Relaxed structures from a DFT study of interstitial Cr in Sb2Se3 (Pnma)

They can include metastable forms and reference structures, such as a clean host or a free molecule. Learned potentials proposed many of the starting structures, and made any amorphous part.

A periodic cell (CrSb24Se36, atomic moments summing to 3.3 μB), relaxed in r2SCAN+rVV10 with forces of up to 0.11 eV/Å left:
61
Lattice="0 0 -11.609 0 -11.9659 0 -12.0115 0 0" pbc="T T T"
Se -10.403 -9.775 -11.561
Sb -4.274 -8.972 -11.173
Sb -4.248 -4.952 -11.113
Sb -4.285 -0.952 -11.145
Se -10.404 -4.89 -10.982
Se -10.563 -1.143 -10.87
Se -6.658 -4.967 -10.104
Se -6.655 -0.987 -10.057
Se -6.697 -8.94 -10.004
Sb -11.769 -11.067 -9.724
Cr -9.323 -8.619 -9.712
Sb -11.481 -6.896 -9.629
Sb -11.757 -3.098 -9.609
Se -3.507 -10.932 -9.326
Se -3.465 -6.956 -9.342
Se -3.467 -2.969 -9.304
Se -9.58 -10.787 -8.106
Se -9.4 -6.87 -7.915
Se -9.608 -2.988 -7.944
Sb -5.637 -6.915 -7.783
Sb -5.644 -2.926 -7.768
Sb -5.678 -10.925 -7.748
Se -0.697 -0.939 -7.258
Se -0.691 -8.874 -7.211
Se -0.696 -4.939 -7.098
Se -4.477 -8.919 -6.427
Se -4.467 -4.907 -6.379
Se -4.488 -0.942 -6.378
Sb -10.34 -0.951 -6.216
Sb -10.332 -8.911 -6.149
Sb -10.36 -4.785 -5.995
Sb -1.779 -10.907 -5.372
Sb -1.79 -6.913 -5.331
Sb -1.814 -2.973 -5.341
Se -7.543 -10.962 -5.155
Se -7.503 -6.995 -5.129
Se -7.564 -3.007 -5.141
Se -11.4 -10.917 -4.298
Se -11.38 -2.885 -4.278
Se -11.44 -6.948 -4.187
Sb -6.273 -8.984 -3.828
Sb -6.352 -4.985 -3.804
Sb -6.397 -0.993 -3.783
Se -2.612 -8.936 -3.538
Se -2.521 -4.898 -3.476
Se -2.505 -0.942 -3.525
Se -8.47 -8.96 -2.285
Se -8.544 -4.949 -2.235
Se -8.597 -0.973 -2.238
Sb -0.431 -8.918 -2.063
Sb -0.359 -4.92 -1.922
Sb -0.415 -0.915 -1.889
Se -5.245 -10.954 -1.522
Se -5.356 -6.963 -1.471
Se -5.36 -2.956 -1.468
Se -1.636 -10.922 -0.586
Se -1.45 -6.937 -0.552
Se -1.568 -2.935 -0.552
Sb -7.73 -10.973 -0.534
Sb -7.766 -6.947 -0.473
Sb -7.727 -2.98 -0.395

A periodic cell (CrSb24Se36, atomic moments summing to 3.3 μB), relaxed in r2SCAN+rVV10 with forces of up to 0.16 eV/Å left:
61
Lattice="0 0 -11.609 0 -11.9659 0 -12.0115 0 0" pbc="T T T"
Se -10.368 -8.319 -11.553
Sb -4.267 -8.896 -11.179
Sb -4.262 -4.934 -11.147
Sb -4.224 -0.932 -11.148
Se -10.396 -1.181 -10.964
Se -10.542 -4.929 -10.9
Se -6.64 -0.962 -10.153
Se -6.648 -4.942 -10.088
Se -6.671 -8.901 -9.982
Cr -9.231 -9.509 -9.762
Sb -11.737 -6.983 -9.77
Sb -11.457 -11.122 -9.639
Sb -11.74 -2.991 -9.593
Se -3.459 -10.935 -9.358
Se -3.478 -6.931 -9.341
Se -3.454 -2.938 -9.329
Se -9.556 -7.264 -8.134
Se -9.568 -3.081 -7.966
Se -9.382 -11.148 -7.889
Sb -5.635 -10.919 -7.797
Sb -5.667 -6.906 -7.78
Sb -5.628 -2.945 -7.786
Se -0.672 -5.065 -7.27
Se -0.66 -9.087 -7.221
Se -0.638 -1.071 -7.131
Se -4.458 -8.909 -6.467
Se -4.464 -4.9 -6.394
Se -4.455 -0.948 -6.399
Sb -10.306 -5.151 -6.246
Sb -10.301 -9.114 -6.147
Sb -10.31 -1.304 -6.02
Sb -1.748 -11.042 -5.368
Sb -1.759 -7.039 -5.405
Sb -1.784 -3.016 -5.342
Se -7.509 -7.017 -5.183
Se -7.546 -2.999 -5.158
Se -7.477 -10.974 -5.149
Se -11.393 -7.049 -4.31
Se -11.358 -3.151 -4.29
Se -11.404 -11.035 -4.211
Sb -6.247 -8.981 -3.841
Sb -6.367 -5.015 -3.801
Sb -6.321 -1.019 -3.842
Se -2.603 -9.033 -3.58
Se -2.49 -5.04 -3.543
Se -2.493 -1.073 -3.488
Se -8.448 -8.96 -2.33
Se -8.575 -4.978 -2.268
Se -8.534 -0.996 -2.264
Sb -0.432 -8.991 -2.106
Sb -0.402 -5.034 -1.9
Sb -0.336 -1.023 -1.922
Se -5.313 -10.921 -1.479
Se -5.257 -6.943 -1.537
Se -5.339 -2.98 -1.509
Sb -7.734 -6.954 -0.555
Se -1.63 -7.008 -0.618
Se -1.549 -3.011 -0.564
Sb -7.749 -11.003 -0.531
Se -1.403 -10.972 -0.54
Sb -7.698 -2.982 -0.418

A periodic cell (CrSb24Se36, charge -2, atomic moments summing to 3.3 μB), relaxed in r2SCAN+rVV10 with forces of up to 0.11 eV/Å left:
61
Lattice="0 0 -11.609 0 -11.9659 0 -12.0115 0 0" pbc="T T T"
Sb -4.165 -8.626 -11.051
Sb -4.193 -5.322 -11.065
Se -10.487 -1.037 -10.965
Sb -4.174 -0.975 -11.032
Se -10.571 -9.073 -10.936
Se -10.572 -4.993 -10.948
Se -6.67 -1.024 -10.224
Se -6.569 -8.903 -9.971
Se -6.626 -5.078 -10.033
Sb -11.763 -11.081 -9.59
Sb -11.754 -7.023 -9.613
Sb -11.745 -2.962 -9.575
Se -3.413 -11.075 -9.279
Se -3.419 -2.897 -9.303
Se -3.255 -6.953 -9.09
Se -9.547 -11.002 -8.08
Se -9.546 -6.994 -8.079
Se -9.53 -2.999 -8.078
Sb -5.608 -10.996 -7.726
Sb -5.648 -6.978 -7.711
Sb -5.59 -2.969 -7.728
Se -0.652 -8.991 -7.285
Se -0.642 -4.973 -7.277
Se -0.642 -1.001 -7.229
Se -4.425 -9.011 -6.412
Se -4.424 -4.909 -6.396
Sb -10.263 -9.002 -6.261
Sb -10.258 -5.004 -6.252
Se -4.447 -0.991 -6.312
Sb -10.194 -1.016 -6.236
Se -7.615 -11.129 -5.318
Sb -1.721 -10.984 -5.34
Se -7.511 -7.042 -5.328
Sb -1.752 -6.968 -5.326
Sb -1.719 -2.96 -5.321
Se -7.609 -2.913 -5.285
Se -11.359 -6.981 -4.351
Se -11.354 -10.957 -4.29
Se -11.343 -3.011 -4.293
Sb -6.395 -1.026 -3.938
Sb -6.353 -8.978 -3.832
Sb -6.371 -5.05 -3.797
Se -2.442 -8.97 -3.533
Se -2.465 -4.972 -3.525
Se -2.467 -0.986 -3.508
Se -8.707 -9.138 -2.526
Se -8.727 -4.907 -2.516
Se -5.298 -7.022 -2.251
Se -8.53 -1.008 -2.199
Sb -0.26 -8.95 -1.955
Sb -0.301 -4.94 -1.926
Sb -0.284 -0.97 -1.939
Se -5.334 -3.163 -1.589
Se -5.305 -10.839 -1.537
Sb -8.922 -7.032 -0.93
Se -1.519 -10.943 -0.635
Se -1.522 -6.951 -0.601
Se -1.526 -2.941 -0.621
Sb -7.648 -10.987 -0.522
Sb -7.639 -3.038 -0.493
Cr -6.353 -7.011 -0.054

A periodic cell (CrSb24Se36, charge -3, atomic moments summing to 2.7 μB), relaxed in r2SCAN+rVV10:
61
Lattice="0 0 -11.609 0 -11.9659 0 -12.0115 0 0" pbc="T T T"
Se -10.32 -5.117 -11.334
Sb -4.183 -5.134 -11.261
Se -10.347 -0.876 -11.159
Sb -4.057 -1.186 -11.087
Se -10.191 -9.286 -11.019
Sb -4.554 -9.09 -10.951
Se -6.546 -0.973 -10.25
Se -6.697 -4.918 -10.221
Sb -11.86 -6.63 -9.832
Sb -11.624 -11.121 -9.618
Se -6.772 -8.666 -9.557
Sb -11.926 -3.719 -9.417
Se -3.499 -11.009 -9.284
Se -3.516 -6.88 -9.311
Se -3.477 -3.034 -9.319
Se -9.473 -11.03 -8.062
Se -9.606 -6.888 -8.065
Se -9.65 -3.245 -8.144
Sb -5.745 -6.848 -7.822
Sb -5.698 -10.906 -7.67
Sb -5.702 -2.939 -7.546
Se -0.692 -1.097 -7.426
Se -0.712 -8.941 -7.325
Se -0.762 -4.961 -6.988
Se -4.52 -8.865 -6.454
Se -4.455 -0.911 -6.364
Sb -10.323 -8.957 -6.348
Se -4.316 -4.699 -6.295
Sb -10.385 -1.09 -6.303
Sb -10.266 -5.064 -6.116
Se -7.611 -3.262 -5.364
Sb -1.793 -10.976 -5.346
Sb -1.773 -3.06 -5.253
Se -7.531 -10.981 -5.243
Sb -1.757 -7.188 -5.186
Se -7.543 -7.037 -5.219
Se -11.326 -11.051 -4.542
Se -11.335 -7.077 -4.291
Se -11.362 -2.933 -4.23
Sb -6.28 -5.051 -3.969
Sb -6.359 -9.049 -3.86
Sb -6.366 -1.008 -3.802
Se -2.387 -9.118 -3.488
Se -2.561 -5.034 -3.495
Se -2.507 -0.898 -3.483
Se -8.692 -1.074 -2.481
Se -8.571 -8.977 -2.342
Se -8.481 -4.986 -2.348
Se -5.145 -11.239 -2.105
Sb -0.375 -4.943 -1.928
Sb -0.313 -0.851 -1.88
Sb -11.715 -9.399 -1.628
Se -5.348 -2.958 -1.605
Se -5.356 -7.038 -1.446
Cr -9.425 -11.043 -1.057
Sb -7.749 -2.932 -0.594
Se -1.485 -2.897 -0.62
Se -1.661 -6.66 -0.466
Se -1.541 -10.901 -0.441
Sb -7.791 -6.766 -0.41
Sb -6.868 -10.791 -0.229

A periodic cell (CrSb24Se36, charge -4, atomic moments summing to 2.1 μB), relaxed in r2SCAN+rVV10:
61
Lattice="0 0 -11.609 0 -11.9659 0 -12.0115 0 0" pbc="T T T"
Sb -4.331 -4.941 -11.303
Sb -4.156 -1.036 -11.292
Sb -4.305 -9.035 -11.022
Se -10.554 -8.985 -10.875
Se -10.55 -0.935 -10.938
Se -10.556 -5.145 -10.755
Se -6.66 -1.102 -10.256
Se -6.717 -4.984 -10.193
Se -6.728 -9.033 -10.02
Sb -11.923 -11.011 -9.582
Sb -11.843 -2.934 -9.566
Se -3.562 -11.019 -9.266
Sb -11.891 -7.054 -9.317
Se -3.597 -3.013 -9.348
Se -3.578 -7.041 -9.25
Se -9.632 -10.968 -8.169
Se -9.556 -7.04 -8.076
Se -9.54 -2.994 -8.124
Sb -5.815 -7.029 -7.866
Sb -5.824 -2.931 -7.891
Sb -5.839 -10.954 -7.835
Se -0.676 -4.965 -7.401
Se -0.71 -1.018 -7.378
Se -0.756 -9.02 -7.335
Se -4.574 -4.926 -6.537
Se -4.537 -1.057 -6.477
Se -4.646 -8.999 -6.442
Sb -10.292 -9.127 -6.273
Sb -10.326 -5.029 -6.258
Sb -10.337 -1.105 -6.249
Se -7.82 -10.727 -5.488
Sb -1.906 -6.945 -5.262
Sb -1.792 -10.854 -5.209
Se -7.566 -6.877 -5.157
Se -7.696 -2.884 -5.201
Sb -1.847 -2.939 -5.222
Se -11.429 -6.927 -4.485
Se -11.364 -11.003 -4.36
Se -11.371 -3.009 -4.436
Sb -6.52 -9.008 -4.09
Sb -6.182 -1.056 -4.089
Sb -5.43 -5.541 -4.034
Se -2.491 -8.898 -3.515
Se -2.456 -4.942 -3.518
Se -2.525 -0.969 -3.489
Cr -6.85 -3.373 -2.839
Se -8.623 -9.04 -2.289
Se -8.726 -5.045 -2.268
Se -8.43 -1.158 -2.343
Sb -11.884 -8.565 -1.578
Se -4.79 -3.047 -1.587
Sb -0.347 -0.959 -1.649
Se -5.331 -10.972 -1.459
Sb -11.72 -5.595 -1.498
Se -5.459 -7.047 -1.424
Se -1.628 -10.949 -0.608
Sb -7.921 -7.062 -0.57
Sb -7.715 -11.204 -0.487
Se -1.722 -7.034 -0.46
Sb -8.045 -3.167 -0.355
Se -1.519 -2.877 -0.405

A periodic cell (CrSb24Se36, charge -4, atomic moments summing to 3.3 μB), relaxed in r2SCAN+rVV10 with forces of up to 0.15 eV/Å left:
61
Lattice="0 0 -11.609 0 -11.9659 0 -12.0115 0 0" pbc="T T T"
Sb -4.191 -1.05 -11.406
Sb -4.337 -4.912 -11.335
Sb -4.318 -9.024 -11.068
Se -10.528 -0.957 -10.854
Se -10.531 -8.99 -10.793
Se -10.549 -5.145 -10.709
Se -6.693 -1.127 -10.355
Se -6.691 -4.887 -10.14
Se -6.723 -9.012 -10.022
Sb -11.914 -11.019 -9.582
Sb -11.852 -2.942 -9.516
Se -3.563 -2.932 -9.378
Se -3.591 -11.024 -9.326
Sb -11.942 -7.037 -9.292
Se -3.579 -7.041 -9.324
Se -9.633 -10.979 -8.058
Se -9.558 -3.004 -8.052
Se -9.635 -7.042 -8.02
Sb -5.88 -6.97 -7.995
Sb -5.832 -11.006 -7.875
Sb -5.776 -2.914 -7.92
Se -0.717 -4.974 -7.35
Se -0.703 -1.041 -7.296
Se -0.726 -9.035 -7.25
Se -4.605 -8.945 -6.581
Se -4.497 -4.964 -6.647
Se -4.508 -0.968 -6.459
Sb -10.33 -9.026 -6.187
Sb -10.377 -4.978 -6.191
Sb -10.32 -1.041 -6.195
Se -7.639 -7.022 -5.353
Se -7.604 -10.943 -5.315
Sb -1.96 -7.047 -5.227
Se -7.594 -2.931 -5.182
Sb -1.854 -2.93 -5.224
Sb -1.793 -10.931 -5.142
Se -11.483 -6.951 -4.424
Se -11.423 -3.062 -4.352
Se -11.353 -11.003 -4.297
Sb -6.09 -8.761 -4.283
Sb -5.31 -5.709 -4.153
Sb -6.312 -0.945 -4.145
Se -2.556 -8.99 -3.487
Se -2.594 -5.034 -3.525
Se -2.488 -0.998 -3.431
Cr -7.002 -3.541 -2.734
Se -8.554 -8.994 -2.373
Se -8.876 -5.184 -2.393
Se -8.551 -1.053 -2.309
Se -4.821 -3.021 -1.68
Sb -0.271 -0.987 -1.602
Se -5.376 -10.943 -1.525
Sb -11.764 -8.538 -1.526
Sb -11.692 -5.588 -1.451
Se -5.469 -6.954 -1.382
Sb -8 -7.034 -0.682
Sb -7.795 -11.042 -0.615
Se -1.541 -10.968 -0.543
Se -1.693 -7.089 -0.437
Se -1.489 -2.905 -0.406
Sb -8.071 -3.018 -0.296

A periodic cell (CrSb24Se36, charge -2, atomic moments summing to 3.3 μB), relaxed in r2SCAN+rVV10:
61
Lattice="0 0 -11.609 0 -11.9659 0 -12.0115 0 0" pbc="T T T"
Sb -4.317 -9.017 -11.223
Sb -4.026 -0.974 -11.199
Sb -4.318 -5.09 -11.093
Se -10.571 -1.018 -10.962
Se -10.511 -8.979 -10.854
Se -10.555 -5.081 -10.76
Se -6.711 -9.086 -10.128
Se -6.613 -0.958 -10.099
Se -6.703 -5.074 -9.992
Sb -11.81 -11.032 -9.573
Sb -11.922 -2.949 -9.531
Se -3.508 -10.978 -9.322
Se -3.591 -7.107 -9.283
Sb -11.88 -7.034 -9.301
Se -3.543 -3.006 -9.318
Se -9.577 -10.961 -8.091
Se -9.63 -2.992 -8.137
Sb -5.802 -10.952 -7.993
Se -9.582 -7.039 -8.041
Sb -5.849 -2.93 -7.983
Sb -5.853 -7.068 -7.808
Se -0.71 -4.98 -7.397
Se -0.75 -1.001 -7.379
Se -0.728 -9.015 -7.309
Se -4.553 -4.977 -6.618
Se -4.501 -0.991 -6.58
Se -4.596 -9.01 -6.452
Sb -10.364 -4.979 -6.257
Sb -10.351 -9.029 -6.214
Sb -10.397 -1.053 -6.245
Se -7.678 -2.761 -5.491
Sb -1.867 -2.925 -5.25
Se -7.696 -10.947 -5.219
Se -7.608 -7.008 -5.237
Sb -1.945 -7.001 -5.221
Sb -1.829 -10.885 -5.148
Se -11.46 -6.929 -4.467
Se -11.424 -3.032 -4.416
Sb -6.128 -0.932 -4.356
Se -11.388 -11.001 -4.33
Sb -6.361 -8.957 -4.094
Sb -5.312 -5.533 -4.141
Se -2.509 -8.931 -3.466
Se -2.575 -4.922 -3.515
Se -2.571 -1 -3.489
Cr -6.887 -3.376 -3.246
Se -8.55 -9.007 -2.303
Se -8.425 -1.297 -2.278
Se -8.63 -4.949 -2.169
Sb -11.822 -8.536 -1.558
Sb -0.377 -1.016 -1.641
Se -5.295 -11.01 -1.53
Sb -11.703 -5.569 -1.48
Se -5.432 -7.019 -1.388
Se -5.404 -3.079 -1.256
Sb -7.909 -7.039 -0.574
Sb -7.68 -11.118 -0.547
Se -1.62 -11.005 -0.535
Se -1.684 -7.025 -0.471
Se -1.672 -2.896 -0.472
Sb -7.852 -3.036 -0.236

A periodic cell (CrSb24Se36, charge -3, atomic moments summing to 2.7 μB), relaxed in r2SCAN+rVV10:
61
Lattice="0 0 -11.609 0 -11.9659 0 -12.0115 0 0" pbc="T T T"
Sb -4.141 -1.065 -11.375
Sb -4.309 -4.953 -11.283
Sb -4.287 -9.009 -11.103
Se -10.509 -0.963 -10.884
Se -10.513 -8.975 -10.819
Se -10.545 -5.143 -10.705
Se -6.64 -1.09 -10.286
Se -6.691 -4.956 -10.173
Se -6.714 -9.055 -10.098
Sb -11.862 -11.013 -9.603
Sb -11.842 -2.939 -9.506
Se -3.573 -2.982 -9.371
Se -3.539 -10.985 -9.328
Sb -11.931 -7.031 -9.284
Se -3.595 -7.046 -9.296
Se -9.62 -10.963 -8.053
Se -9.559 -2.996 -8.055
Sb -5.807 -10.947 -8.016
Se -9.627 -7.04 -8.014
Sb -5.829 -2.938 -7.981
Sb -5.869 -7.009 -7.864
Se -0.721 -4.967 -7.371
Se -0.749 -9.021 -7.26
Se -0.729 -1.021 -7.323
Se -4.574 -4.949 -6.597
Se -4.533 -0.991 -6.559
Se -4.661 -8.979 -6.5
Sb -10.36 -9.021 -6.195
Sb -10.386 -4.986 -6.202
Sb -10.377 -1.049 -6.194
Se -7.688 -10.965 -5.255
Se -7.643 -7.033 -5.29
Sb -1.981 -7.026 -5.235
Se -7.606 -2.902 -5.234
Sb -1.875 -2.91 -5.23
Sb -1.825 -10.897 -5.141
Se -11.512 -6.924 -4.428
Se -11.441 -3.048 -4.368
Se -11.388 -10.999 -4.305
Sb -6.194 -0.941 -4.262
Sb -6.376 -8.947 -4.136
Sb -5.338 -5.542 -4.056
Se -2.565 -8.952 -3.48
Se -2.613 -4.972 -3.523
Se -2.517 -0.98 -3.443
Cr -6.886 -3.377 -2.844
Se -8.578 -9.013 -2.337
Se -8.751 -5.065 -2.324
Se -8.464 -1.187 -2.334
Se -4.79 -3.01 -1.628
Sb -0.3 -0.988 -1.606
Se -5.325 -10.977 -1.537
Sb -11.78 -8.537 -1.542
Se -5.447 -7.006 -1.432
Sb -11.699 -5.576 -1.444
Sb -7.708 -11.159 -0.552
Sb -7.94 -7.039 -0.644
Se -1.549 -10.961 -0.541
Se -1.683 -7.056 -0.464
Sb -8.058 -3.136 -0.365
Se -1.507 -2.899 -0.389

A periodic cell (CrSb24Se36, charge +2, atomic moments summing to 3.3 μB), relaxed in r2SCAN+rVV10 with forces of up to 0.11 eV/Å left:
61
Lattice="0 0 -11.609 0 -11.9659 0 -12.0115 0 0" pbc="T T T"
Sb -4.312 -4.823 -11.239
Sb -4.274 -8.832 -11.11
Sb -4.408 -0.802 -11.115
Se -10.371 -9.263 -10.897
Se -10.486 -5.094 -10.93
Se -10.483 -1.049 -10.94
Se -6.738 -4.908 -10.219
Cr -8.462 -10.841 -10.132
Se -6.682 -8.866 -10.047
Se -6.82 -0.868 -10.012
Sb -11.798 -11.106 -9.586
Sb -11.669 -3.096 -9.589
Sb -11.598 -7.073 -9.478
Se -3.503 -6.863 -9.387
Se -3.591 -2.852 -9.415
Se -3.47 -10.866 -9.332
Se -9.432 -7.091 -7.991
Se -9.498 -3.073 -8.027
Se -9.633 -11.077 -7.945
Sb -5.646 -10.848 -7.751
Sb -5.664 -6.852 -7.779
Sb -5.707 -2.925 -7.731
Se -0.596 -5.115 -7.379
Se -0.634 -9.028 -7.234
Se -0.646 -1.102 -7.239
Se -4.46 -8.811 -6.422
Se -4.435 -4.86 -6.441
Se -4.478 -0.928 -6.436
Sb -10.245 -5.082 -6.262
Sb -10.299 -8.997 -6.093
Sb -10.306 -1.229 -6.123
Sb -1.729 -11.06 -5.375
Se -7.495 -10.939 -5.273
Sb -1.751 -7.031 -5.347
Sb -1.774 -3.07 -5.27
Se -7.532 -6.887 -5.212
Se -7.545 -3.002 -5.21
Se -11.391 -11.055 -4.269
Se -11.369 -7.035 -4.298
Se -11.359 -3.115 -4.304
Sb -6.303 -8.905 -3.966
Sb -6.285 -0.978 -3.978
Sb -6.339 -4.941 -3.805
Se -2.512 -9.027 -3.564
Se -2.491 -5.054 -3.49
Se -2.509 -1.085 -3.539
Se -8.613 -8.857 -2.489
Se -8.612 -1.007 -2.498
Se -8.565 -4.937 -2.277
Sb -0.371 -9.028 -2.032
Sb -0.347 -1.04 -1.927
Sb -0.353 -5.04 -1.844
Se -5.345 -10.884 -1.698
Se -5.387 -6.932 -1.518
Se -5.414 -2.865 -1.493
Sb -7.818 -10.913 -1.112
Se -1.551 -11.005 -0.624
Se -1.499 -7.06 -0.562
Se -1.547 -3.018 -0.558
Sb -7.816 -2.973 -0.502
Sb -7.745 -6.891 -0.442

A periodic cell (CrSb24Se36, charge +1, atomic moments summing to 3.9 μB), relaxed in r2SCAN+rVV10 with forces of up to 0.16 eV/Å left:
61
Lattice="0 0 -11.609 0 -11.9659 0 -12.0115 0 0" pbc="T T T"
Sb -4.329 -8.91 -11.38
Sb -4.326 -1.123 -11.363
Sb -4.282 -5.007 -11.193
Se -10.482 -8.966 -10.987
Se -10.449 -4.997 -10.968
Se -10.495 -1.052 -10.98
Se -6.673 -8.978 -10.236
Se -6.674 -1.064 -10.226
Se -6.659 -5.023 -10.118
Sb -11.735 -3.021 -9.65
Sb -11.688 -10.985 -9.641
Se -3.614 -10.986 -9.585
Sb -11.7 -6.976 -9.648
Se -3.462 -7.03 -9.46
Se -3.473 -3.007 -9.449
Se -9.505 -10.961 -8.111
Se -9.564 -2.986 -8.053
Se -9.543 -6.971 -8.043
Sb -5.745 -10.973 -7.907
Sb -5.617 -6.98 -7.907
Sb -5.623 -2.976 -7.872
Se -0.668 -8.897 -7.377
Se -0.716 -0.964 -7.384
Cr -2.452 -10.852 -7.332
Se -0.716 -4.964 -7.248
Se -4.414 -9.065 -6.552
Se -4.384 -0.87 -6.567
Se -4.488 -4.987 -6.507
Sb -10.301 -8.971 -6.291
Sb -10.32 -0.982 -6.332
Sb -10.316 -4.978 -6.212
Sb -1.766 -2.995 -5.358
Se -7.551 -7.067 -5.289
Sb -1.77 -6.932 -5.345
Se -7.562 -3.034 -5.291
Se -7.579 -11.034 -5.247
Sb -1.843 -10.942 -4.736
Se -11.383 -7.003 -4.343
Se -11.393 -2.946 -4.344
Se -11.363 -10.956 -4.165
Sb -6.405 -5.048 -3.977
Sb -6.408 -9.043 -3.877
Sb -6.407 -1.049 -3.894
Se -2.5 -4.958 -3.546
Se -2.551 -8.824 -3.339
Se -2.564 -1.102 -3.334
Se -8.576 -5.028 -2.365
Se -8.574 -9.002 -2.313
Se -8.569 -1.057 -2.315
Sb -0.278 -4.948 -1.985
Sb -0.26 -0.986 -1.859
Sb -0.239 -8.903 -1.848
Se -5.412 -11.013 -1.605
Se -5.418 -6.979 -1.584
Se -5.407 -3.061 -1.577
Se -1.494 -10.911 -0.604
Se -1.507 -6.875 -0.603
Se -1.509 -3.007 -0.595
Sb -7.769 -11.019 -0.493
Sb -7.809 -7.005 -0.529
Sb -7.811 -3.067 -0.541

A periodic cell (CrSb24Se36, atomic moments summing to 3.3 μB), relaxed in r2SCAN+rVV10 with forces of up to 0.17 eV/Å left:
61
Lattice="0 0 -11.609 0 -11.9659 0 -12.0115 0 0" pbc="T T T"
Sb -4.221 -4.904 -11.154
Sb -4.283 -0.97 -11.181
Sb -4.271 -8.996 -11.097
Se -10.495 -1.023 -10.957
Se -10.577 -9.001 -10.888
Se -10.516 -5.023 -10.939
Se -6.617 -4.882 -10.086
Se -6.637 -9.012 -9.962
Se -6.642 -1.015 -10.04
Sb -11.739 -11.03 -9.589
Sb -11.793 -6.98 -9.575
Sb -11.669 -3.008 -9.578
Se -3.465 -10.994 -9.288
Se -3.456 -6.939 -9.338
Se -3.449 -2.955 -9.33
Se -9.543 -10.984 -8.05
Se -9.594 -6.984 -8.065
Se -9.502 -2.978 -8.041
Sb -5.689 -11.009 -7.852
Sb -5.722 -6.902 -7.945
Sb -5.676 -2.879 -7.896
Se -0.658 -8.968 -7.263
Se -0.68 -4.956 -7.273
Se -0.656 -0.993 -7.245
Se -4.488 -8.886 -6.526
Se -4.398 -4.937 -6.54
Se -4.495 -0.975 -6.396
Sb -10.281 -9.006 -6.244
Sb -10.276 -5.03 -6.219
Sb -10.271 -1.016 -6.226
Se -7.601 -6.664 -5.509
Sb -1.777 -10.938 -5.281
Sb -1.712 -6.923 -5.322
Sb -1.727 -2.959 -5.321
Se -7.617 -2.922 -5.179
Se -7.544 -10.911 -5.124
Se -11.385 -10.949 -4.28
Se -11.334 -6.965 -4.289
Sb -6.042 -4.882 -4.334
Se -11.359 -2.969 -4.269
Sb -5.517 -9.496 -4.141
Sb -6.376 -0.965 -3.918
Se -2.42 -8.908 -3.493
Se -2.477 -4.964 -3.514
Se -2.521 -0.97 -3.502
Cr -6.957 -7.312 -3.233
Se -8.41 -5.236 -2.256
Se -8.55 -0.985 -2.258
Se -8.63 -8.883 -2.143
Sb -0.247 -8.926 -1.872
Sb -0.304 -4.939 -1.923
Sb -0.338 -0.951 -1.949
Se -5.299 -2.962 -1.48
Se -5.401 -10.964 -1.377
Se -5.4 -7.018 -1.27
Se -1.545 -10.91 -0.6
Se -1.54 -6.928 -0.617
Se -1.536 -2.948 -0.603
Sb -7.844 -10.968 -0.512
Sb -7.707 -3.102 -0.547
Sb -7.858 -7.031 -0.253
